DFT results

SrPdWO6 [P312] was studied in r2SCAN (remark: without LO-TO splitting), where its highest-frequency Γ mode without LO–TO splitting equals 774 cm-1.
Within r2SCAN, O4 Sr1 Tl2 [Pnma, #62] (remark: without LO-TO splitting) is found to have a highest-frequency Γ mode without LO–TO splitting of 541 cm-1.
Experiment gives BaMnO3 (P63/mmc) a highest zone-centre phonon of 663 cm⁻¹ (powder, 300 K, IR reflectivity). 2H-barium manganese trioxide [P6_3/mmc, #194] was studied in r²SCAN+U (remark: without LO-TO splitting), where its highest-frequency Γ mode without LO–TO splitting equals 667 cm-1.
orthorhombic iridium monosilicide was studied in r2SCAN (remark: has imaginary modes; without LO-TO splitting), where its highest-frequency Γ mode without LO–TO splitting equals 435 cm-1.
Ta3W(PO4)6 [R3] was studied in r²SCAN+U (remark: without LO-TO splitting), where its highest-frequency Γ mode without LO–TO splitting equals 1282 cm-1.
Within r2SCAN, Na1 Nb1 S6 [Cc, #9] (remark: without LO-TO splitting) is found to have a highest-frequency Γ mode without LO–TO splitting of 521 cm-1.
Within r²SCAN+rVV10, Pd1 S3 Sn4 [Pm, #6] (remark: has imaginary modes; without LO-TO splitting) is found to have a highest-frequency Γ mode without LO–TO splitting of 263 cm-1.
Within r2SCAN, Ba3MgPtO6 [R-3c] (remark: without LO-TO splitting) is found to have a highest-frequency Γ mode without LO–TO splitting of 601 cm-1.
Within r²SCAN+U, MgNiMn3O8 [R-3m] (remark: without LO-TO splitting) is found to have a highest-frequency Γ mode without LO–TO splitting of 624 cm-1.
Within r²SCAN+rVV10, C8H11NO7 [P-1, #2] (remark: without LO-TO splitting) is found to have a highest-frequency Γ mode without LO–TO splitting of 3761 cm-1.
hydrohalite (NaCl·2H2O) was studied in r²SCAN+rVV10 (remark: without LO-TO splitting), where its highest-frequency Γ mode without LO–TO splitting equals 3673 cm-1.
AgCu2TaS4 [P-42m] was studied in r2SCAN (remark: without LO-TO splitting), where its highest-frequency Γ mode without LO–TO splitting equals 414 cm-1.